Simulation summary

At the evGW0@r2SCAN level, KLiWO4 (I-4) shows a calculated energy gap of 7.67 eV.
At the GW (G₀W₀@r2SCAN) level, triclinic manganese hexafluorotitanate (P-1) (under biaxial strain of -3% in the (010) plane) shows a calculated energy gap of 4.34 eV.
According to HSE06, 8H-SiC (P63mc) (-1.6% biaxial strain in the (11-20) plane) has a calculated energy gap of 2.49 eV. Experiment gives unstrained SiC (8H, P63mc) a band gap of 2.86 eV (indirect, exciton gap).
At the HSE06 level, orthorhombic HgSnS (Cmcm) (pressure: 2 GPa) shows a calculated energy gap of 0.00 eV.
At the HSE12s level, SnMo3SSe7 (P3m1) shows a calculated energy gap of 0.00 eV.
According to PBEsol+D3(BJ), Ga5AlAs4Sb2 (P3m1) has a calculated energy gap of 0.00 eV.
At the MS-PBEl level, tetragonal tantalum disulfide (P4<sub>2</sub>/mnm) shows a calculated energy gap of 0.00 eV.
At the PBEsol level, W4Cr9 (R-3m) (-0.8% biaxial strain in the (0001) plane) shows a calculated energy gap of 0.00 eV.
At the HSE06 level, orthorhombic cadmium diphosphide (Pna2<sub>1</sub>) (biaxially strained by +2% in the (100) plane, cell otherwise fixed) shows a calculated energy gap of 2.13 eV. In the lab, unstrained CdP2 (P43212) shows a band gap of 2.02 eV (single crystal, 293 K).
At the BLYP level, orthorhombic Zr<sub>4</sub>N<sub>3</sub> (Cmmm) shows a calculated energy gap of 0.00 eV.
At the HSE06 level, cubic Pt<sub>3</sub>Al (Pm-3m) (under biaxial strain of -0.8% in the (110) plane) shows a calculated energy gap of 0.00 eV.
At the LDA level, MnCuCo₄Sn₂ (No. 123) (-0.75% biaxial strain in the (001) plane) shows a calculated energy gap of 0.00 eV.
At the r2SCAN level, tetragonal ScMnPt<sub>2</sub> (P4/mmm) (under biaxial strain of -3.6% in the (001) plane) shows a calculated energy gap of 0.00 eV.
At the AK13 level, monoclinic C<sub>6</sub>H<sub>6</sub>N<sub>2</sub>OSe<sub>2</sub> (P2<sub>1</sub>) shows a calculated energy gap of 1.37 eV.
At the HSE06 level, tetragonal La<sub>2</sub>Ru<sub>2</sub>PbSi (P4mm) shows a calculated energy gap of 0.00 eV.
At the HSE06 level, tetragonal Ca<sub>2</sub>ZrS<sub>2</sub>Se<sub>2</sub> (I4/mmm) (pressure: 3 GPa) shows a calculated energy gap of 0.41 eV.
According to rev-vdW-DF2, orthorhombic V<sub>2</sub>Se<sub>5</sub> (Pmmn) (remark: doubtful: the gap is so narrow that the bands may be crossed or inverted) has a calculated energy gap of 0.13 eV.
According to evGW0@r2SCAN, monoclinic Ag<sub>4</sub>C<sub>4</sub>N<sub>4</sub>Te<sub>3</sub>S (Pm) (under biaxial strain of +4.5% in the (001) plane) has a calculated energy gap of 3.06 eV.
At the PBEsol level, trigonal Fe<sub>3</sub>Co<sub>4</sub>Pd<sub>3</sub> (P3m1) shows a calculated energy gap of 0.00 eV.
According to LDA, orthorhombic CaLaGaGe (Amm2) (in the CaLaGaSi lattice) has a calculated energy gap of 0.00 eV.
At the r2SCAN+rVV10 level, Ca2Ag2STeF2 (P4mm) shows a calculated energy gap of 1.14 eV.
According to vdW-DF-cx, tetragonal MnCo<sub>4</sub>Ge<sub>6</sub> (I-42m) has a calculated energy gap of 0.00 eV.
At the HSEsol+SOC level, hexagonal Ba<sub>5</sub>Ga<sub>5</sub>Sn (P-6m2) (under biaxial strain of +1.2% in the (0001) plane) shows a calculated energy gap of 0.00 eV.
According to HSEsol, monoclinic CdAsP (C2) (pressure: 2 GPa) has a calculated energy gap of 0.00 eV.
According to HISS, Na2Al2As3 (P21/c) (+2.4% biaxial strain in the (010) plane) has a calculated energy gap of 2.13 eV.
At the LDA level, trigonal ScHf<sub>3</sub>C<sub>2</sub>S<sub>2</sub> (P3m1) shows a calculated energy gap of 0.00 eV.
According to HSE06, tetragonal Zr<sub>4</sub>FeNi (I422) has a calculated energy gap of 0.00 eV.
At the r2SCAN level, NbW5Mo (Fmm2) (+0.75% biaxial strain in the (001) plane) shows a calculated energy gap of 0.00 eV.
According to HSE06, tetragonal AuCu<sub>2</sub>Li (I-4m2) (under biaxial strain of +0.8% in the (110) plane) has a calculated energy gap of 0.00 eV.
According to r2SCAN+rVV10, cubic arsenic monosulfide (Fm-3m) has a calculated energy gap of 0.00 eV. Experimentally, AsS (P21/c) has a band gap of 2.4 eV (single crystal, photoconductivity threshold).
According to HSE12, monoclinic Ti<sub>5</sub>Pt<sub>3</sub>Ni<sub>2</sub>Ge<sub>5</sub> (C2) (pressure: 10 GPa) has a calculated energy gap of 1.22 eV.
At the PBEsol+SOC level, NbRhAu (I4mm) shows a calculated energy gap of 0.00 eV.